Simulation summary

Calculations on LiVNBr (P-6m2) (at 6 GPa) with DFT-PBEsol yield a density of states within about 0.2 eV of the Fermi energy of 0.483 states/eV per atom, a spin polarisation in the vicinity of the Fermi level of -14.30 % and a max. atomic spin moment ms of 0.701 Bohr magnetons.

Calculations on Cu2ZnSnO4 (P4mm) (at 1.5 GPa) with DFT (LDA) yield a density of states within about 0.2 eV of the Fermi energy of 0.306 states/eV per atom.

With rev-vdW-DF2, we obtain for CaCuP (P63/mmc) (-3% uniaxial strain along [0001]) a density of states within about 0.2 eV of the Fermi energy of 0.122 states/eV per atom.

With revPBE, we obtain for Ge2SiC (P3m1) a density of states within about 0.2 eV of the Fermi energy of 0.416 states/eV per atom and a mean magnitude of the group velocity on the Fermi surface of 6.288 10⁵ m/s.

With DFT-PBE, we obtain for FeZn3C4 (Immm) (at 8 GPa) a density of states within about 0.2 eV of the Fermi energy of 0.303 states/eV per atom.

Calculations on PbGe5 (I-4m2) with revTPSS yield a density of states within about 0.2 eV of the Fermi energy of 0.099 states/eV per atom.

In experiments on Ni0.5Pt0.5 (alloy, Fm-3m), the ordered moment is 0.28 μB (for Ni, magnetic diffuse neutron scattering). Calculations on NiPt (P3m1) with DFT-PBE yield a density of states within about 0.2 eV of the Fermi energy of 1.536 states/eV per atom, a spin polarisation in the vicinity of the Fermi level of -63.32 % and a max. atomic spin moment ms of 0.821 Bohr magnetons.

Calculations on ZrTa4C5 (C2/m) (+2.4% biaxial strain in the (001) plane) with DFT-r2SCAN yield a density of states within about 0.2 eV of the Fermi energy of 0.289 states/eV per atom and an average in-plane stress (tensile positive) of 15.23 GPa.

Calculations on Mo3Ir (Pm-3n) (+1.5% biaxial strain in the (110) plane, other dimensions held) with DFT-PBEsol yield a density of states within about 0.2 eV of the Fermi energy of 1.233 states/eV per atom, a ΔE vs. the undeformed cell of 13.87 meV per atom and an average in-plane stress (tensile positive) of 9.632 GPa.

Calculations on CaBe2Ge2-type SrPt2As2 with DFT-PBEsol yield a density of states within about 0.2 eV of the Fermi energy of 0.618 states/eV per atom.

With DFT-PBEsol, we obtain for NiSi (F-43m) (at 12 GPa) a density of states within about 0.2 eV of the Fermi energy of 0.436 states/eV per atom and a mean magnitude of the group velocity on the Fermi surface of 9.055 10⁵ m/s.

Calculations on Nb3Mo3CuAl (R3) (+3.6% shear strain between [11-20] and [0001]) with DFT-PBE yield a density of states within about 0.2 eV of the Fermi energy of 1.012 states/eV per atom, a ΔE vs. the undeformed cell of 6.342 meV per atom and a τ_shear of 3.503 GPa.